{"compound": "hafnon (hafnium(IV) silicate)", "measured": "Young's modulus = 297 GPa (powder, nanoindentation)", "method": "r²SCAN", "modulus of rigidity [GPa]": 114, "E [GPa]": 296}
{"compound": "BaCuAs", "space_group": "P63/mmc", "method": "r²SCAN", "modulus of rigidity [GPa]": 38, "E [GPa]": 93}
{"compound": "ScZnSi", "space_group": "#119", "system": "spin polarization neglected", "method": "r²SCAN", "modulus of rigidity [GPa]": 53, "E [GPa]": 134}
{"compound": "BaMg2F6", "space_group": "P63/mcm", "method": "r²SCAN", "modulus of rigidity [GPa]": 27, "E [GPa]": 71}